[HSE06+D3(BJ)] HfPtS₆Zr (P3m1, No. 156), +0.75% (0001) biaxial strain: theoretical Eg^dir = 1.789 eV, strain energy per atom = 1.434 meV atom⁻¹, mean in-plane normal stress in the tension-positive convention = 1.518 GPa
[HSE06] ordered Zn₀.₇₅Cd₀.₂₅O (Pmmm, No. 47): theoretical Eg^dir = 1.819 eV; vs experiment: Zn0.75Cd0.25O (alloy, P63mc): band gap = 2.46 eV (film, near-band-edge luminescence)
[LDA] Ba₃CaFe₂O₉ (P-3m1, No. 164): theoretical Eg^dir = 0.670 eV
[vdW-DF3-opt2] BaCaMgTe₃ (Cmcm, No. 63): theoretical Eg^dir = 1.526 eV
[HSE06] CdS₄Se₂Zn₅ (P3m1, No. 156), under +4.5% shear between [0001] and [11-20]: theoretical Eg^dir = 2.433 eV, strain energy per atom = 3.341 meV atom⁻¹, shearing stress = 1.083 GPa
[WC] Pb₇Se₅Te₂ (R-3m, No. 166): theoretical Eg^dir = 0.374 eV
[B1WC] cristobalite-type AlPO4 (I-4), -3% biaxial strain in the (001) plane, other dimensions held: theoretical Eg^dir = 7.691 eV, strain energy per atom = 4.533 meV atom⁻¹, mean in-plane normal stress in the tension-positive convention = -1.248 GPa
[rev-vdW-DF2] HNaSeZn (R-3m, No. 166), (11-20) biaxial strain, ε∥ = +1.5%, ε⊥ = 0: theoretical Eg^dir = 1.890 eV